InAlNbSe5 (No. 2) by r2SCAN+rVV10 => computed least direct gap 0.42 eV
alpha-Ga2O3 (R-3c) by AFQMC on the volume (with the RPA's size correction) => volume by AFQMC 9.69 Å³ per atom, correction by AFQMC to the volume 0.5 %, bulk modulus by AFQMC 230 GPa [measured: bulk modulus = 220 GPa (powder, synchrotron X-ray diffraction in a diamond-anvil cell); Ga2O3 (C2/m): volume = 10.44 Å³/atom (273 K, diffraction)]
MnGaB (Pnma) by DFT (r2SCAN) => volume 10.8 Å³/atom
RuWO5 (No. 52) by r2SCAN+rVV10 => magnetic moment 0.00 μB/atom
Sc2(CN2)3 (No. 167) by DFT (r2SCAN) => bulk modulus 88 GPa
Mn2NbSn (Fm-3m), double counting: fixed, bands: r2scan, kelvin: 600 by r2SCAN+DMFT at 600 K with a fixed double counting, paramagnetic => paramagnet's gap by DMFT 0.0 eV, paramagnet's largest lasting local moment along one axis by DMFT 1.03 μB, largest instantaneous local moment along one axis by DMFT 2.24 μB
LaMnAlO4 (No. 129) by r2SCAN+U => magnetic moment 0.00 μB/atom
Mn2AlC (No. 194), double counting: fixed, bands: pbesol, kelvin: 600 by PBEsol+DMFT at 600 K with a fixed double counting, paramagnetic => paramagnet's gap by DMFT 0.0 eV, mass enhancement by DMFT 3.83, electronic heat capacity coefficient γ by DMFT, per formula unit 101.2 mJ/(mol K²), paramagnet's largest lasting local moment along one axis by DMFT 1.53 μB, largest instantaneous local moment along one axis by DMFT 2.39 μB
HgCdGeSiP4 (I-4), (102) surface by r2SCAN+rVV10 => surface energy 0.89 J/m2
Ni2Pd6Te (No. 12), double counting: fixed, bands: pbesol, kelvin: 600 by PBEsol+DMFT at 600 K with a fixed double counting => magnetic ions' share of the states at the poorer edge of the gap by DMFT, taken as 0 if there is no gap or a wide band sets it 0.00 %
U4Co3Ni (No. 160), (11-20) facet by DFT (r2SCAN) => surface energy 1.99 J/m2
BN (No. 186) by HSE06+D3 => computed least direct gap 9.36 eV, density 3.58 g/cm³, energy above competing phases 14 meV/atom [measured: BN (hexagonal (h-BN), P63/mmc): smallest direct gap = 6.45 eV (film, doped, 300 K, photocurrent excitation spectroscopy); BN (zincblende, F-43m): density = 3.45 g/cm³ (298 K)]
Tl5Si2 (No. 164) by DFT (r2SCAN) => formation energy 0.05 eV/atom
MgGa2SiAs4 (I-4) by r2SCAN+rVV10 => formation energy -0.39 eV/atom
ZrCo4Cd (F-43m) by DFT (r2SCAN) => density 8.84 g/cm³, cohesive energy 4.39 eV/atom, states at Fermi level 1.131 per eV per atom
YAlAs2 (No. 38) by r2SCAN+rVV10 => density 4.64 g/cm³, energy above competing phases 47 meV/atom, cohesive energy 4.73 eV/atom, states at Fermi level 0.07 per eV per atom